Computed values

RPBE+U gives the neutral C vacancy in cubic vanadium carbide (32-site supercell) an average DOS within approximately ±0.4 eV of the Fermi level of 0.526 states/eV per atom. PET-OMat-S (machine-learned potential) predicts that a (311)-oriented surface of fluorite-type cobalt disilicide (Fm-3m) (slab thickness = 4.8 Å) has a surface energy γ of 1.9 J/m2. PBE+D3(BJ) gives monoclinic TaZrTeS3 (Pm) a calculated density of 6.267 g/cm³, an average nearest-neighbor distance of 2.542 Å, an a-axis length of 6.107 Å, a length of lattice vector b of 3.519 Å, a c-axis length of 6.116 Å and a β (conventional cell) of 90.88 deg. DFT-PBE gives a (110) film of InP (about 12 Å thick, with As for the outermost P) an IP of 4.9 eV. optB88-vdW predicts that orthorhombic RuNi3 (Pmmn) (remark: doubtful: it includes the strain energy of another functional's geometry) has an E_f of 0.1 eV/atom. DFT-r2SCAN predicts that a (100)-oriented film of titanium dioxide (about 9 Å thick, with sulfur in place of the outermost oxygen) has an electron affinity χ of 6.2 eV. LAK predicts that a sheet of 3R-MoS2 (R3m) (1 layer) has an IP of 6.2 eV. In the lab, MoS2 (2H monolayer, P63/mmc) shows an ionisation energy of 6.02 eV (monolayer, UPS). PET-OMAD-S (machine-learned potential) gives orthorhombic ordered W0.5Mo0.5Si2 (Cmme) a modulus of rigidity (Hill average) of 163.4 GPa, a Young's modulus E in the Hill approximation of 388.7 GPa, a polycrystalline Poisson's ratio ν (Hill average) of 0.189, a speed of sound (longitudinal, polycrystalline) of 7.236 km s⁻¹, a transverse sound velocity vt of the polycrystalline aggregate of 4.480 km s⁻¹ and a Debye temperature derived from elastic moduli of 620.3 K. DFT (LDA) predicts that a (100)-oriented surface of orthorhombic HfTaSi4 (Pmma) (slab thickness = 7.2 Å) has an average nearest-neighbor distance of 2.479 Å, a slab thickness between the outermost nuclei of 5.713 Å and a shortest nearest-neighbor distance of 2.342 Å. DFT-HSE06 gives a (110)-oriented film of cesium iodide (thickness: approx. 10 Å) a calculated Eg^dir of 4.115 eV. DFT (LDA) gives a neutral O interstitial defect in cubic Ti3AlC (Pm-3m) (40-atom supercell, elemental reference states) (remark: doubtful: it includes the strain energy of another functional's geometry) an energy of formation of -4.9 eV. r²SCAN+rVV10 predicts that a (110)-oriented surface of D03-ordered Fe3Co (slab thickness = 6.0 Å) has a vacuum work function of 4.9 eV. rev-vdW-DF2 predicts that tetragonal VCo3 (I4/mmm) has a net spin moment of 0.5 Bohr magnetons per atom. SevenNet-0 (machine-learned potential) predicts that a (11-20)-oriented surface of rhombohedral LaAuO2 (R-3m) (slab thickness = 7.8 Å) has a surface energy γ of 0.6 J/m2. HSE06@PBE gives trigonal ordered Si1.5Sn0.5C (P321) a calculated bandgap energy of 1.5 eV. DFT-PBEsol predicts that a (100)-oriented surface of tetragonal KAg2AsO4 (I-42m) (slab thickness = 8.8 Å) has a surface energy γ of 0.3 J/m2.